Computed values

| Compound | Space group | Functional | Remark | Result | observed |
|---|---|---|---|---|---|
| CuMnO2 | P42/mmc, tetragonal | r2SCAN+U | - | maximum local moment m_max 3.90 Bohr magnetons; magnetization 0.97 T; ferromagnetic stabilization energy relative to the lowest competing magnetic order 89 meV per magnetic atom | CuMnO2 (triclinic low-temperature crednerite (C-1 setting), P-1): ordered moment 3.03 μB (for Mn, 4 K, neutron powder diffraction) |
| Sr2MnTeO6 | Fm-3m | r2SCAN+U | - | maximum local moment m_max 4.13 Bohr magnetons; magnetization 0.00 T; ferromagnetic stabilization energy relative to the lowest competing magnetic order -44 meV per magnetic atom | - |
| MnPdF5 | C2/c, monoclinic | r2SCAN+U | - | maximum local moment m_max 3.28 Bohr magnetons; magnetization 0.00 T; ferromagnetic stabilization energy relative to the lowest competing magnetic order -43 meV per magnetic atom | - |
| 1T-Gd2CBr2 | - | PBE+D3 | the magnetic order is undecided | maximum local moment m_max 6.88 Bohr magnetons; magnetization 1.36 T; ferromagnetic stabilization energy relative to the lowest competing magnetic order 0.0 meV per magnetic atom | - |
| Fe2CoB | Pnma, orthorhombic | r2SCAN meta-GGA | - | maximum local moment m_max 2.45 Bohr magnetons; magnetization 1.87 T; absolute DOS spin polarization at E_F 47 %; ferromagnetic stabilization energy relative to the lowest competing magnetic order 146 meV per magnetic atom | - |
| Sr3Cr4O7 | Cmmm, orthorhombic | r2SCAN+U | - | maximum local moment m_max 2.85 Bohr magnetons; magnetization 0.00 T; ferromagnetic stabilization energy relative to the lowest competing magnetic order -255 meV per magnetic atom | - |
| RbMn2I5 | C2 | r2SCAN meta-GGA | - | maximum local moment m_max 4.36 Bohr magnetons; magnetization 0.00 T; ferromagnetic stabilization energy relative to the lowest competing magnetic order -36.9 meV per magnetic atom | - |
| BaMnPdAs2 | P4/nmm, tetragonal | r2SCAN meta-GGA | - | maximum local moment m_max 3.99 Bohr magnetons; magnetization 0.00 T; absolute DOS spin polarization at E_F 0.0 %; ferromagnetic stabilization energy relative to the lowest competing magnetic order -379 meV per magnetic atom | - |
| Mn3Fe3W2O12 | P1, triclinic | r2SCAN+U | - | maximum local moment m_max 4.15 Bohr magnetons; magnetization 0.57 T; ferromagnetic stabilization energy relative to the lowest competing magnetic order -28 meV per magnetic atom | - |
| Cs2Cr2HCl5 | Cc, monoclinic | r2SCAN+U+rVV10 | - | maximum local moment m_max 2.85 Bohr magnetons; magnetization 0.00 T; ferromagnetic stabilization energy relative to the lowest competing magnetic order -22.1 meV per magnetic atom | - |
| CaNi3Mn4O12 | Im-3, cubic | r2SCAN meta-GGA | - | maximum local moment m_max 2.40 Bohr magnetons; magnetization 0.38 T; ferromagnetic stabilization energy relative to the lowest competing magnetic order -76 meV per magnetic atom | - |
| CeEuN2 | P4/mmm | r2SCAN meta-GGA | - | maximum local moment m_max 6.34 Bohr magnetons; magnetization 1.25 T; absolute DOS spin polarization at E_F 91 %; ferromagnetic stabilization energy relative to the lowest competing magnetic order 41 meV per magnetic atom | - |
| Na2Mn5Ge2O10 | C2, monoclinic | r2SCAN+U | the magnetic order is undecided | maximum local moment m_max 4.03 Bohr magnetons; ferromagnetic stabilization energy relative to the lowest competing magnetic order -68 meV per magnetic atom | - |
| LaCoC | P42/mmc, tetragonal | DFT (PBE) | - | maximum local moment m_max 0.61 Bohr magnetons; magnetization 0.00 T; absolute DOS spin polarization at E_F 0.0 %; ferromagnetic stabilization energy relative to the lowest competing magnetic order -9 meV per magnetic atom | - |
| U2Ta3Si4 | P21/c | DFT (PBE) | - | maximum local moment m_max 1.75 Bohr magnetons; magnetization 0.33 T; absolute DOS spin polarization at E_F 65 %; ferromagnetic stabilization energy relative to the lowest competing magnetic order 7 meV per magnetic atom | - |
| PbMn2O3(CO3) | P-1 | r2SCAN+rVV10 | - | maximum local moment m_max 3.92 Bohr magnetons; magnetization 0.21 T; ferromagnetic stabilization energy relative to the lowest competing magnetic order -56 meV per magnetic atom | - |
| Sr4Fe2Ti2O11 | Cc, monoclinic | r2SCAN meta-GGA | - | maximum local moment m_max 3.74 Bohr magnetons; magnetization 0.00 T; ferromagnetic stabilization energy relative to the lowest competing magnetic order -245 meV per magnetic atom | - |
| Co3ZnH | Pm-3m, cubic | DFT (PBEsol) | - | maximum local moment m_max 1.22 Bohr magnetons; magnetization 0.98 T; absolute DOS spin polarization at E_F 91 %; ferromagnetic stabilization energy relative to the lowest competing magnetic order 50 meV per magnetic atom | - |
| GdBiO3 | P3m1, trigonal | r2SCAN meta-GGA | - | maximum local moment m_max 6.87 Bohr magnetons; magnetization 0.00 T; ferromagnetic stabilization energy relative to the lowest competing magnetic order -2 meV per magnetic atom | - |
| LaMnAgGe2 | I-4m2, tetragonal | r2SCAN meta-GGA | - | maximum local moment m_max 3.92 Bohr magnetons; magnetization 0.47 T; absolute DOS spin polarization at E_F 42 %; ferromagnetic stabilization energy relative to the lowest competing magnetic order 57.3 meV per magnetic atom | - |
| BiOsTcO6 | P312, trigonal | r2SCAN meta-GGA | - | maximum local moment m_max 1.60 Bohr magnetons; magnetization 0.00 T | - |
| CrVTeBr3 | Pm, monoclinic | r2SCAN+U+rVV10 | - | maximum local moment m_max 3.38 Bohr magnetons; magnetization 0.46 T; absolute DOS spin polarization at E_F 100 %; ferromagnetic stabilization energy relative to the lowest competing magnetic order 13 meV per magnetic atom | - |
| Co4H | I4/mmm, tetragonal | r2SCAN meta-GGA | - | maximum local moment m_max 1.90 Bohr magnetons; magnetization 1.80 T; absolute DOS spin polarization at E_F 71 %; ferromagnetic stabilization energy relative to the lowest competing magnetic order 189 meV per magnetic atom | - |
| MnRhIr | P4/mmm | r2SCAN meta-GGA | - | maximum local moment m_max 3.52 Bohr magnetons; magnetization 0.00 T; absolute DOS spin polarization at E_F 0.0 %; ferromagnetic stabilization energy relative to the lowest competing magnetic order -384 meV per magnetic atom | - |
| PtRh2O4 | C2/m | r2SCAN meta-GGA | - | maximum local moment m_max 0.32 Bohr magnetons; magnetization 0.00 T; absolute DOS spin polarization at E_F 0.0 %; ferromagnetic stabilization energy relative to the lowest competing magnetic order -15 meV per magnetic atom | - |
| tetragonal La2CoO4 | I4/mmm | r2SCAN+U | - | maximum local moment m_max 2.44 Bohr magnetons; magnetization 0.00 T; ferromagnetic stabilization energy relative to the lowest competing magnetic order -141 meV per magnetic atom | La2CoO4 (phase not stated): ordered moment 2.9 μB (single crystal, for Co, same in both magnetic phases, not corrected for zero-point reduction, neutron diffraction) |
| Ba4Fe4O11 | Cmmm, orthorhombic | r2SCAN+U | - | maximum local moment m_max 3.90 Bohr magnetons; magnetization 0.00 T; ferromagnetic stabilization energy relative to the lowest competing magnetic order -113 meV per magnetic atom | - |
| EuReMnB6 | Imm2 | DFT (PBE) | - | maximum local moment m_max 6.45 Bohr magnetons; magnetization 0.67 T; absolute DOS spin polarization at E_F 41 %; ferromagnetic stabilization energy relative to the lowest competing magnetic order -35 meV per magnetic atom | - |
| Sr2Fe2O5 | Fmmm | r2SCAN+U | - | maximum local moment m_max 3.87 Bohr magnetons; magnetization 0.00 T; ferromagnetic stabilization energy relative to the lowest competing magnetic order -185 meV per magnetic atom | Sr2Fe2O5 (Pnma): ordered moment 4.5 μB (for Fe, 77 K) |
| Fe2GeO5 | I41/amd, tetragonal | PBE+U | - | maximum local moment m_max 3.92 Bohr magnetons; magnetization 0.00 T; ferromagnetic stabilization energy relative to the lowest competing magnetic order -80 meV per magnetic atom | - |
| CoNi3H | Pm-3m | DFT (PBEsol) | - | maximum local moment m_max 1.84 Bohr magnetons; magnetization 0.84 T; absolute DOS spin polarization at E_F 78 %; ferromagnetic stabilization energy relative to the lowest competing magnetic order 42 meV per magnetic atom | - |
| NaUO3 | Im-3 | r2SCAN meta-GGA | - | maximum local moment m_max 0.91 Bohr magnetons; magnetization 0.00 T; ferromagnetic stabilization energy relative to the lowest competing magnetic order -12 meV per magnetic atom | NaUO3 (Pnma): ordered moment 0.2 μB (for U, roughly, at a low temperature, by neutron diffraction, on a powder) |